First-principles data

When PdSb2 [Fm-3m] is calculated with HSEsol, the calculated band gap is 0.00 eV. Measurements on PdSb2 (Pa-3) find a band gap of 0 eV (a metal, no gap). When SrSn2S3 [P-3m1, No. 164] is calculated with r²SCAN, the hole effective mass (harmonic mean over directions) is 0.238 mₑ. We ran WC on InAlBP3 [Cm, No. 8] (+1.2% [010] uniaxial strain) and found that its atomic volume is 18.5 Å³/atom. We ran r²SCAN on t-ZrO2 (-1% [001] uniaxial strain) and found that its calculated smallest valence-to-conduction band gap at the same k-point is 4.637 eV. Experimentally, ZrO2 (tetragonal, P42/nmc) has a smallest direct gap of 5.87 eV (film, nanostructure, 5 nm layers in Al2O3 nanolaminate, Al2O3 absorption subtracted, optical transmission and reflection). We ran OFR2 on ZrAl3-type Pd3In [I4/mmm, No. 139] and found that its atomic volume is 15.7 Å³/atom. When CuGaSe2 [P3m1, No. 156] is calculated with MS2, the DOS within ~0.2 eV of EF is 0.143 states/eV per atom. We ran PET-OMat-S (machine-learned potential) on Ti2VC [P63/mmc, No. 194] and found that its shear modulus (VRH average) is 60.75 GPa, its aggregate Young's modulus Y (VRH) is 159.3 GPa, its elastic stiffness c11 is 276.1 GPa, its elastic stiffness c12 is 107.4 GPa, its elastic stiffness c13 is 64.55 GPa and its elastic stiffness c33 is 248.1 GPa. We ran PET-OMat-S (machine-learned potential) on CsYO2 [P63/mmc, No. 194] and found that its atomic volume is 18.8 Å³/atom. When Ti2ZnNi3Al2 [P-4m2, No. 115] is calculated with HSE, the enthalpy of formation is -0.54 eV atom⁻¹. When LiAuMoO4 [I-4, No. 82] is calculated with r²SCAN (remark: doubtful: two programs disagree under PBEsol), the hole effective mass (harmonic mean over directions) is 2.824 mₑ. We ran r²SCAN+D4 on LuAuSSe [R-3m, No. 166] and found that its hole effective mass (harmonic mean over directions) is 0.899 mₑ. We ran PET-OMat-S (machine-learned potential) on ScAgAl [Amm2, No. 38] and found that its atomic volume is 19.0 Å³/atom. We ran HSE on PbZn3S2Se2 [Cmm2] and found that its enthalpy of formation is -0.70 eV atom⁻¹. We ran SCAN on V2SiMoC4 [P3m1] and found that its atomic volume is 11.4 Å³/atom. We ran GGA-PBEsol on ZnTa2O6 [Imm2, No. 44] and found that its enthalpy of formation is -2.55 eV atom⁻¹. We ran r²SCAN on Pb4CdSTe4 [R-3m] and found that its lowest optical phonon frequency at Γ (imaginary shown as negative) is 24.70 cm^-1. We ran HISS on MnFeB2 [Amm2] and found that its longitudinal acoustic velocity (polycrystalline average) is 7.485 km/s, its polycrystalline shear wave velocity is 4.934 km/s and its Debye characteristic temperature from elastic data is 781.8 K. When InNbO4 [Pnc2, No. 30] (under biaxial strain of +1.2% in the (001) plane) is calculated with GGA-PBEsol (remark: without LO-TO splitting), the ω_max(Γ) is 810 cm^-1. Experimentally, unstrained InNbO4 (P2/c) has a highest zone-centre phonon of 817 cm⁻¹ (powder, Raman spectroscopy). We ran TM on β-MnB (under biaxial strain of -1% in the (100) plane) and found that its DOS within ~0.2 eV of EF is 0.448 states/eV per atom, its spin polarisation in the vicinity of the Fermi level is 32.56 % and its highest spin magnetic moment among all atomic sites is 2.000 μB. When V7Cr [I4/mmm, No. 139] is calculated with HISS, the atomic volume is 12.7 Å³/atom. We ran r²SCAN+D3(BJ) on KInSe2 [P-3m1, No. 164] and found that its atomic volume is 26.8 Å³/atom. When KInSe2 (C2/c) is measured, the volume is 31.17 Å³/atom (diffraction). When TaPtCuAl [F-43m, No. 216] is calculated with MACE-MPA-0 (machine-learned potential), the elastic stiffness c11 is 197.8 GPa, the elastic stiffness c12 is 210.2 GPa and the elastic stiffness c44 is 79.06 GPa. When Ga5AlN2P4 [P3m1, No. 156] (under biaxial strain of +1.6% in the (11-20) plane) is calculated with GGA-PBEsol, the lowest optical phonon frequency at Γ (imaginary shown as negative) is 49.93 cm^-1. We ran GGA-PBEsol on HgBe3S2Se2 [Pmm2, No. 25] and found that its lowest optical phonon frequency at Γ (imaginary shown as negative) is 32.58 cm^-1, its average electronic part of the relative permittivity is 7.027 and its n∞ (orientational average) is 2.651. We ran HSE on Cs2H2SSe [P1, No. 1] and found that its atomic volume is 33.6 Å³/atom. When Nb2V3Ni [R-3m, No. 166] is calculated with r²SCAN, the density is 7.596 g/cm^3, the ⟨dNN⟩ is 2.605 angstrom, the lattice parameter along the a axis is 4.909 angstrom, the lattice parameter c is 12.48 angstrom and the ⟨dNN⟩ (Nb site, 16-fold coordination) is 2.948 angstrom. When TaAuCuZn [F-43m] (on the lattice of HfAuCuZn) is calculated with rMS-RPBEl, the calculated band gap is 0.00 eV. When NbWIr6 [P-6m2, No. 187] is calculated with rMS-RPBEl, the atomic volume is 14.4 Å³/atom. When GeSi6C [P-42m, No. 111] is calculated with MS2, the DOS within ~0.2 eV of EF is 0.020 states/eV per atom. When SrNiSi [P4/nmm, No. 129] is calculated with HISS, the DOS within ~0.2 eV of EF is 0.544 states/eV per atom. When Lu2FeZnO6 [R-3, No. 148] is calculated with GGA-PBEsol, the lowest optical phonon frequency at Γ (imaginary shown as negative) is 97.77 cm^-1. We ran r²SCAN on ScAgS2 [P-421m, No. 113] (remark: doubtful) and found that its me* is 2.02 mₑ.